## LiScCoH5 [P4/nmm, no. 129]
DFT-PBE results
second-order elastic constant C33: 83.95 GPa
second-order elastic constant C44: 29.40 GPa
isotropic Poisson ratio (VRH): 0.200
longitudinal wave velocity of the polycrystalline aggregate: 5.875 km s⁻¹
polycrystalline shear wave velocity: 3.599 km s⁻¹
Θ_D (elastic): 582.6 K

## InGa3Al2Sb6 [Cm, no. 8]
DFT (r2SCAN) results
ΔH_f: -0.2 eV/atom

## In6WO12 [R-3]
MACE-MPA-0 (machine-learned potential) results
volume per atom: 13 A^3/atom
lab value: volume = 12.19 Å³/atom (diffraction)

## CdSnO3 [C2/m, no. 12], ε_biax = -3% in the (010) plane
mBJ results
calculated E_g (direct): 2.235 eV
lab value: unstrained CdSnO3 (Pnma): band gap = 3.0 eV (powder)